Computed values

[HSE06] GaGd₃O in No. 221, -3.6% uniaxial deformation along [001], cell otherwise fixed (remark: not the ground state): magnetization M = 4.49 Bohr magnetons per atom
[HSE06] NbScSrBaO₆ in No. 8: calculated E_gap = 4.39 eV
[HSE06] Ga₂In₂Ba in No. 139, at 2 GPa: lowest Γ-point phonon frequency excluding acoustic modes (imaginary reported as negative) = 27.81 cm-1
[PBEsol] FeScO₃ in No. 38 (remark: not the ground state): electronic density of states near the Fermi level (within about 0.2 eV) = 0.386 states/eV per atom, spin polarisation near the Fermi level = -40.02 %, Hill-averaged shear modulus GH = 44.09 GPa, Hill Young's modulus EH = 116.8 GPa, highest spin magnetic moment among all atomic sites = 3.286 μ_B, ν_VRH = 0.325 [experiment: FeScO3 (R3c): ordered moment 3.71 μB (for Fe, roughly, at 5 K)]
[PBEsol] CuCd₃ in No. 123: lowest Γ-point phonon frequency excluding acoustic modes (imaginary reported as negative) = 53.44 cm-1
[r2SCAN] SnPb5Te6 in P-31m (remark: without LO-TO splitting): ω_max(Γ) = 108 cm-1
[HSE06] CuAu₂SbSe₄ in No. 121: electronic density of states near the Fermi level (within about 0.4 eV) = 0.116 states/eV per atom
[PET-OMat-S (machine-learned potential)] Ta2WRu2 in I4mm: ΔHf = -0.10 eV/atom
[r2SCAN] HfSiO₄ in No. 141, -3% [110] uniaxial strain (remark: without LO-TO splitting): ω_max(Γ) = 1034 cm-1 [experiment: unstrained HfSiO4 (I41/amd): highest zone-centre phonon 1022 cm⁻¹ (powder, Raman spectroscopy)]
[r2SCAN] MgBa₂P₂ in No. 36: cell volume per atom = 30.6 Å^3/atom
[PBEsol] ZnHgSe₂ in No. 26: calculated E_gap = 0.00 eV
[DD-RSH-CAM] PdIn2F6 in Fm-3m: calculated minimum direct band gap = 3.044 eV
[HSE06] Cu2InGaS4 in I-4, +0.75% uniaxial strain along [110] (remark: without LO-TO splitting): ω_max(Γ) = 343 cm-1
[TM] HfMgGeO₅ in No. 36: conduction-band effective mass = 0.47 m0
[HSE06] Zn₄Hg₂TeSSe₄ in No. 5: lowest Γ-point phonon frequency excluding acoustic modes (imaginary reported as negative) = 24.94 cm-1
[SevenNet-l3i5 (machine-learned potential)] Sn₂OFBr in No. 67: ΔHf = -1.48 eV/atom
[HSE06] Co₂MoTa₃ in No. 42: electronic density of states near the Fermi level (within about 0.2 eV) = 0.604 states/eV per atom
[r2SCAN] SnC in No. 156, biaxially strained by +2.4% in the (0001) plane, cell otherwise fixed (remark: without LO-TO splitting): ω_max(Γ) = 636 cm-1
[r2SCAN-L] Sn₂Te in No. 194, constrained to the Pt₂Te lattice: electronic density of states near the Fermi level (within about 0.2 eV) = 0.471 states/eV per atom
[PET-OMat-S (machine-learned potential)] HfAg2 in P4/nmm, at 5 GPa: lowest Γ-point phonon frequency excluding acoustic modes (imaginary reported as negative) = 62.76 cm-1
[HSE06] Ag2CdSnTe4 in I-42m: calculated E_gap = 0.57 eV
[GFN1-xTB (tight binding)] AlGa₂In₃P₆ in No. 115: K0 = 72 GPa
[r2SCAN] Li2Te in P63/mmc: cell volume per atom = 23.1 Å^3/atom [experiment: Li2Te (Fm-3m): volume 22.93 Å³/atom (diffraction)]
[MACE-MPA-0 (machine-learned potential)] RhNiBaP₂ in No. 119: lowest Γ-point phonon frequency excluding acoustic modes (imaginary reported as negative) = 68.86 cm-1